Computed values

P6_3mc ZnO ((0001) film at -2% biaxial strain) was studied in LDA (remark: not checked against measurements), where its unit-cell edge length a equals 3.124 Å and its lattice parameter c equals 5.258 Å. B2 MgAg in Pm-3m was studied in GGA-PBEsol, where its lattice parameter along the a axis equals 3.2831 Å. As measured, MgAg (Pm-3m) has a = 3.32 Å (B2). Ba-substituted polar orthorhombic ZrO2 with Ba on 3.12% of cation sites and 1.56% of the O sites vacant to compensate it ((001) film at -3% biaxial strain, one quasi-random Zr31BaO63 cell) was studied in GGA-PBEsol (remark: not checked against measurements), where its unit-cell edge length a equals 5.118 Å, its lattice constant b equals 4.901 Å and its lattice parameter c equals 5.207 Å. rock salt Al0.67Sc0.33N with Gd on 16.7% of the cation sites (stress-free, one quasi-random Al24Sc16Gd8N48 cell) was studied in GGA-PBEsol (remark: not checked against measurements), where its unit-cell edge length a equals 4.397 Å. Within r²SCAN+rVV10, layered hexagonal (held flat) ZnO with Mg on 33.3% of the cation sites (clamped to the wurtzite phase's (0001) plane at +1% biaxial strain, one quasi-random Zn32Mg16O48 cell) (remark: not checked against measurements) is found to have a unit-cell edge length a of 3.271 Å and a lattice parameter c of 4.609 Å. Within GGA-PBEsol, wurtzite GaN with Ca on 12.5% of the cation sites and compensating vacancies on 4.17% of the N sites (stress-free, one quasi-random Ga42Ca6N46 cell) (remark: not checked against measurements) is found to have a unit-cell edge length a of 3.256 Å and a lattice parameter c of 5.218 Å. CoSi2 in Fm-3m (fluorite-type structure, under a constant hydrostatic tension of 2 GPa) was studied in r²SCAN, where its lattice parameter along the a axis equals 5.331 Å. When CoSi2 (CaF2 type, Fm-3m) at ambient pressure is measured, a = 5.363 Å. hexagonal RhB was studied in r²SCAN, where its lattice parameter along the a axis equals 3.3615 Å and its c equals 4.1271 Å. Experiment gives RhB (P63/mmc) a = 3.309, c = 4.224 Å (hexagonal). wurtzite GaN with Sc on 50% of the cation sites ((0001) film at -1% biaxial strain, one quasi-random Ga24Sc24N48 cell) was studied in r²SCAN+rVV10 (remark: not checked against measurements), where its unit-cell edge length a equals 3.349 Å and its lattice parameter c equals 5.182 Å. Within LDA, anatase TiO2:La (2 La replacing Ti, 1 O vacancy, 24-formula-unit cell) (lowest arrangement found, stress-free, space group Pmm2, the ideal anatase cell's axes a ≤ b) (remark: not checked against measurements; the anatase cell is partly reconstructed) is found to have a unit-cell edge length a of 3.715 Å, a lattice parameter b of 3.765 Å, a c of 9.702 Å and a formula unit volume Vfu of 33.93 Å^3. Within r²SCAN, Sn3Ca in Pm-3m (remark: the lattice has imaginary phonons at 295 K in one or more functionals) is found to have a lattice parameter along the a axis of 4.739 Å. Experimentally, it has a = 4.742 Å (ordered Cu3Au type). Within LDA, wz-GaN with a cation-site Gd concentration of 33.3% ((0001) film at -2% biaxial strain, one quasi-random Ga32Gd16N48 cell) (remark: not checked against measurements) is found to have a unit-cell edge length a of 3.306 Å and a lattice parameter c of 5.412 Å. Within LDA, silicon-doped rocksalt Al0.67Sc0.33N, dopant site fraction 12.5%, compensating cation-vacancy site fraction 4.17% (stress-free, one quasi-random Al24Sc16Si6N48 cell) (remark: not checked against measurements) is found to have a unit-cell edge length a of 4.161 Å. layered hexagonal (held flat) GaN with Y on 33.3% of the cation sites (clamped to the wurtzite phase's (0001) plane at -3% biaxial strain, one quasi-random Ga32Y16N48 cell) was studied in GGA-PBEsol (remark: not checked against measurements), where its unit-cell edge length a equals 3.295 Å and its lattice parameter c equals 5.886 Å. Within r²SCAN, Sr-Zr co-doped wurtzite AlN with 8.33% Sr and 8.33% Zr on the cation sites (stress-free, one quasi-random Al40Sr4Zr4N48 cell) (remark: not checked against measurements) is found to have a unit-cell edge length a of 3.223 Å and a lattice parameter c of 5.102 Å. Within GGA-PBEsol, layered hexagonal (held flat) AlN with Sc on 8.33% of the cation sites (clamped to the wurtzite phase's (0001) plane at -3% biaxial strain, one quasi-random Al44Sc4N48 cell) (remark: not checked against measurements) is found to have a unit-cell edge length a of 3.056 Å and a lattice parameter c of 4.584 Å. Within LDA, Ca-Hf co-doped wurtzite GaN with 8.33% Ca and 8.33% Hf on the cation sites ((0001) film at -2% biaxial strain, one quasi-random Ga40Ca4Hf4N48 cell) (remark: not checked against measurements) is found to have a unit-cell edge length a of 3.171 Å and a lattice parameter c of 5.260 Å. a perovskite SrTiO3 supercell of 8 formula units with 1 Ti replaced by Sc and another 1 by Nb (lowest arrangement found, stress-free, space group Cm, pseudocubic axes a ≤ b ≤ c) was studied in LDA (remark: not checked against measurements; functionals give different space groups), where its unit-cell edge length a equals 3.879 Å, its lattice parameter b equals 3.890 Å, its c equals 3.890 Å, its formula unit volume Vfu equals 58.68 Å^3, its average M–X–M angle between connected octahedra equals 167.6 ° and its largest departure of a unit-cell angle from 90° equals 0.3 °. Within r²SCAN, wurtzite GaN with Lu on 4.17% of the cation sites (stress-free, one quasi-random Ga46Lu2N48 cell) (remark: not checked against measurements) is found to have a unit-cell edge length a of 3.205 Å and a lattice parameter c of 5.204 Å. Within HSE, wurtzite Al0.75Sc0.25N with Zn on 2.08% of the cation sites and Zr on 2.08% of the cation sites (stress-free, one quasi-random Al34Sc12ZrZnN48 cell) (remark: not checked against measurements) is found to have a unit-cell edge length a of 3.234 Å and a lattice parameter c of 5.013 Å. Zn-substituted polar orthorhombic Hf0.5Zr0.5O2 with Zn on 3.12% of cation sites and 1.56% of the O sites vacant to compensate it ((001) film at -2% biaxial strain, one quasi-random Zr16Hf15ZnO63 cell) was studied in r²SCAN (remark: not checked against measurements), where its unit-cell edge length a equals 5.155 Å, its lattice constant b equals 4.948 Å and its lattice parameter c equals 5.156 Å. wz-AlN with a cation-site Lu concentration of 25% (stress-free, one quasi-random Al36Lu12N48 cell) was studied in GGA-PBEsol (remark: not checked against measurements), where its unit-cell edge length a equals 3.265 Å and its lattice parameter c equals 5.074 Å. Within RPBE, LuOs2 in P63/mmc is found to have a lattice parameter along the a axis of 5.3098 Å and a c of 8.786 Å. Experiment gives it a = 5.254, c = 8.661 Å (C14). Ca-Hf co-doped wurtzite GaN with 16.7% Ca and 16.7% Hf on the cation sites ((0001) film at +2% biaxial strain, one quasi-random Ga32Ca8Hf8N48 cell) was studied in r²SCAN+rVV10 (remark: not checked against measurements), where its unit-cell edge length a equals 3.415 Å and its lattice parameter c equals 5.177 Å. Within r²SCAN, D022 NbAl3 is found to have a lattice parameter along the a axis of 3.834 Å and a c of 8.579 Å. Experiment gives it a = 3.841, c = 8.609 Å (D0_22). hexagonal wurtzite GaN with 4.17% anion-site P doping (stress-free, Ga48P2N46 cell) was studied in GGA-PBEsol (remark: not checked against measurements), where its unit-cell edge length a equals 3.210 Å and its lattice parameter c equals 5.230 Å. LaAlO3 perovskite ((001) film at -1% biaxial strain, space group I4/mcm, pseudocubic axes a ≤ b) was studied in LDA (remark: not checked against measurements), where its unit-cell edge length a equals 3.711 Å, its lattice parameter b equals 3.711 Å, its c equals 3.788 Å, its formula unit volume Vfu equals 52.16 Å^3 and its average M–X–M angle between connected octahedra equals 171.1 °. Ru in P63/mmc (under a constant hydrostatic pressure of 8 GPa) was studied in RPBE, where its lattice parameter along the a axis equals 2.711 Å and its c equals 4.278 Å. Within r²SCAN+rVV10, a (100) superlattice of rutile TiO2 and SnO2 (1 and 3 cation planes in turn, stress-free, space group P2, the ideal rutile cell's axes) (remark: not checked against measurements) is found to have a unit-cell edge length a of 4.713 Å, a lattice parameter b of 4.712 Å, a c of 3.146 Å, a formula unit volume Vfu of 34.93 Å^3 and a largest departure of a unit-cell angle from 90° of 0.4 °. Within r²SCAN, Be-substituted polar orthorhombic Hf0.5Zr0.5O2 with Be on 6.25% of cation sites and 3.12% of the O sites vacant to compensate it (stress-free, one quasi-random Hf15Zr15Be2O62 cell) (remark: not checked against measurements) is found to have a unit-cell edge length a of 5.257 Å, a lattice constant b of 5.048 Å and a lattice parameter c of 5.093 Å. AlNaGe in P4/nmm was studied in r²SCAN, where its lattice parameter along the a axis equals 4.148 Å and its c equals 7.354 Å. As measured, AlNaGe (P4/nmm) has a = 4.164, c = 7.427 Å (diffraction). AlZr3 in Pm-3m was studied in GGA-PBEsol, where its lattice parameter along the a axis equals 4.329 Å. As measured, AlZr3 (Pm-3m) has a = 4.37 Å (L1_2).